First-principles data

Task: estimate the PET-OMat-S (machine-learned potential) result for a phosphorus atom occupying an arsenic lattice site in Th3P4-type Pa3As4 (1/16 substitution).
Answer: energy of substitution -0.35 eV

Task: estimate the DFT-PBEsol result for a neutral missing iron atom (next to 13 Fe and 1 Rh) in Fe7Rh [R-3m] (in the iron-rich limit, using a cell of 32 atoms).
Answer: defect formation energy 2.23 eV

Q: What does DFT-HSE06 give for the SrCuBi(11-20) surface [R3m] (6.9-Å-thick slab)?
A: The electron affinity is 3.43 eV.

Q: What does r²SCAN+D3(BJ)-ATM give for a two-dimensional (2D) nanosheet of ordered W0.5Mo0.5S1.5Se0.5 [Pmc2_1] (2 ML) (remark: doubtful)?
A: The VBM depth below vacuum is 5.85 eV.

Task: estimate the DFT-r2SCAN result for a gallium atom occupying a zinc lattice site (site 2 of 8) in ordered ZnS0.375Se0.5Te0.125 [P3m1] (1/24 substitution).
Answer: unit cell dimension a 3.979 angstrom, c 26.16 angstrom, ⟨d⟩ from the doped site to its 4 NNs 2.570 angstrom and volume change per atom 0.908 %

Q: What does DFT-r2SCAN give for a neutral missing manganese atom in MnAl5 [P-62m] (36-atom supercell) (remark: doubtful: the moment doesn't fit the electron count, so bands are partly filled on this k-mesh)?
A: The net spin magnetization integrated over the cell is 4.312 μB and the maximum atom-resolved spin moment is 2.713 μB.

Task: estimate the r²SCAN+D3(BJ) result for Sc4Al3N7 [R3m].
Answer: formation energy from the elements -1.87 eV/atom

Task: estimate the DFT-HSE06 result for the Nb2S(100) surface [C2/m] (6.8-Å-thick slab).
Answer: work function 3.84 eV

Task: estimate the DFT-HSE06 result for the (001) surface of Nb2Te [C2/m] (9.5 Å film) (remark: doubtful: it includes the strain energy of another functional's geometry).
Answer: surface formation energy 0.39 J/m2

Task: estimate the MACE-MPA-0+D3(BJ) (machine-learned potential) result for neutral copper on the sulfur site in CsCu3S2 [P-3m1] (36-atom supercell, referenced to the pure elements).
Answer: defect formation energy 4.21 eV

Q: What does BEEF-vdW give for an iron atom occupying a cobalt lattice site in CoCuO3 [R-3] (1/8 substitution) (remark: doubtful: the cells may be in different spin or electronic states, so their differences needn't come from the stated change)?
A: The net spin magnetization integrated over the cell is 1.209 μB.

Task: estimate the r²SCAN+SOC result for Sn substituting for Si (site 1 of 2) in La2PtAl6Si4 [R-3m] (1 in 16).
Answer: density of states within about 0.4 eV of the Fermi energy 0.265 states/eV per atom

Q: What does mTASK give for the AgZnGaTe3(010) surface [Cm] (8.7-Å-thick slab)?
A: The electron affinity is 2.95 eV.

Q: What does r²SCAN+rVV10 give for a sheet of Ge6SnTe8 [R-3] (2 layers)?
A: The cleavage energy Ecl is 0.33 J/m2.

Q: What does DFT-r2SCAN give for the (001) surface of K2UO4 [I4/mmm] (13.2 Å film)?
A: The surface formation energy is 0.23 J/m2.

Task: estimate the HSE12s result for a two-dimensional (2D) nanosheet of ordered MoSe1.5Te0.5 [P2/m] (layer count 1).
Answer: calculated Eg 1.78 eV
Experimentally, MoSe1.5Te0.5 (alloy, P63/mmc) has an optical gap of 1.42 eV (1 layer, photoluminescence peak).

Task: estimate the DFT-HSE06 result for the Nb2PtAl3(10-10) surface [P6_3/mmc] (13.5-Å-thick slab).
Answer: calculated Eg 0.00 eV

Q: What does DFT-PBEsol give for the BaPd2Al(100) surface [Pmmn] (8.6-Å-thick slab)?
A: The work function is 3.18 eV.

Q: What does DFT-PBEsol give for Zn substituting for In in InBiO4 [P2/c] (1 in 4)?
A: The net spin magnetization integrated over the cell is 1.074 μB and the maximum atom-resolved spin moment is 0.219 μB.

Task: estimate the SevenNet-l3i5 (machine-learned potential) result for CoPd3Ni4 [I4/mmm].
Answer: lowest zone-center optical phonon frequency (negative if imaginary) 93.35 1/cm

Task: estimate the DFT-r2SCAN result for SrAl2S4 [I422].
Answer: C33 130.2 GPa, C44 26.32 GPa, ν_VRH 0.237, vL (polycrystal) 5.231 km/s, transverse elastic wave velocity in the polycrystal 3.069 km/s and Debye characteristic temperature from elastic data 353.0 K

Q: What does DFT-r2SCAN give for Fe substituting for Cr in V3Cr2 [I4/mmm] (1 in 10)?
A: The unit cell dimension a is 2.901 angstrom, the c is 14.61 angstrom, the ⟨d⟩ from the doped site to its 8 NNs is 2.498 angstrom and the volume change per atom is -0.672 %.

Q: What does DFT-r2SCAN give for a neutral missing rhodium atom in RhCo2Al4 [R-3m] (28-atom supercell, referenced to the pure elements)?
A: The defect formation energy is 2.78 eV.

Task: estimate the HISS result for a copper atom occupying a silicon lattice site in CsCl-type RuSi (1/16 substitution).
Answer: density of states within about 0.4 eV of the Fermi energy 0.139 states/eV per atom